First-principles data

Crystal & Space group & observed & Method & Remark & Volume [Å3/atom] \\
\hline
Ta$_3$V$_2$Mo$_3$ & Immm & - & PBEsol & - & 16 \\
Ca$_2$AgAu$_3$Si$_2$S$_8$ & P2 & - & PET-OMAD-S (machine-learned potential) & - & 22 \\
Fe$_2$PdNi$_5$ & Pbam & - & EAM (force field) & - & 12 \\
Rh$_3$In$_2$S$_2$ shandite & - & - & HSE06 & - & 18 \\
antimony thiophosphate & C222$_1$ & SbPS4 (P-1): volume 25.58 Å³/atom (293 K, diffraction) & SevenNet-l3i5+D3(BJ) (machine-learned potential) & - & 24 \\
Sc$_4$TaN$_5$ & Immm & - & PBEsol & - & 11 \\
Sc$_2$VAsO$_8$ & I$\bar{4}$m2 & - & TPSS & - & 12 \\
α-PbCl2-type manganese(II) fluoride & - & MnF2 (P42/mnm): volume 13.11 Å³/atom (diffraction) & PBEsol & not the ground state & 11 \\
CsCl-type uranium antimonide & - & USb (Fm-3m): volume 29.85 Å³/atom (diffraction) & MACE-MPA-0 (machine-learned potential) & - & 26 \\
Sc$_2$Ni$_3$Si & P6$_3$/mmc & - & PBEsol & - & 13 \\
Na$_3$Pb$_2$Cl$_8$ & P$\bar{1}$ & - & PBEsol & - & 29 \\
lithium azide (LiN3) & C2/m & - & r²SCAN & - & 11 \\
BaTiH4 & R-3m & - & r²SCAN & - & 12 \\
CsCaSbBr$_6$ & P312 & - & r²SCAN & - & 43 \\
ZrNb$_2$N & P4/nmm & - & r2SCAN+D3(BJ)-ATM & - & 15 \\
La$_3$RhZn$_3$SnGe & P$\bar{6}$ & - & PET-MAD-S 1.6 (machine-learned potential) & - & 23 \\